DFT results

At the r2SCAN meta-GGA level, Li2Au [Fm-3m] shows an average volume per atom of 19.0 Å³/atom.
At the optB86b-vdW level, MoPoTe [P6_3mc] shows an average volume per atom of 26.4 Å³/atom.
At the r2SCAN meta-GGA level, Ba4Ge3O10 [C2/c] shows an average volume per atom of 16.9 Å³/atom.
At the r2SCAN+rVV10 level, Mg3ZnIn8S16 [Pm] shows an average volume per atom of 21.8 Å³/atom.
According to HSE06+D3, magnesium metagermanate ilmenite has an average volume per atom of 9.4 Å³/atom. Experiment gives MgGeO3 (R-3) a volume of 9.67 Å³/atom (diffraction).
At the r2SCAN+rVV10 level, CsSc3Te4 [P-3m1] shows an average volume per atom of 30.5 Å³/atom.
According to r2SCAN+rVV10, Ba3SnP3 [P21/c] has an average volume per atom of 31.4 Å³/atom.
At the HSE06+D3 level, sodium telluride [P6_3/mmc] shows an average volume per atom of 29.7 Å³/atom. When Na2Te (Fm-3m) is measured, the volume is 32.60 Å³/atom (diffraction).
According to r2SCAN meta-GGA, Ni2Ga3 [P-3m1] has an average volume per atom of 13.6 Å³/atom. When it is measured, the volume is 13.89 Å³/atom (diffraction).
According to r2SCAN meta-GGA, Zn4B6O13 [I-43m] has an average volume per atom of 9.1 Å³/atom. As measured, Zn4B6O13 (I-43m) has a volume of 9.08 Å³/atom (200 K, diffraction).
At the HSE06+D3 level, SiTeS [P2_1/c] shows an average volume per atom of 27.1 Å³/atom.
At the r2SCAN meta-GGA level, FeCo8 [I4/mmm] shows an average volume per atom of 11.0 Å³/atom.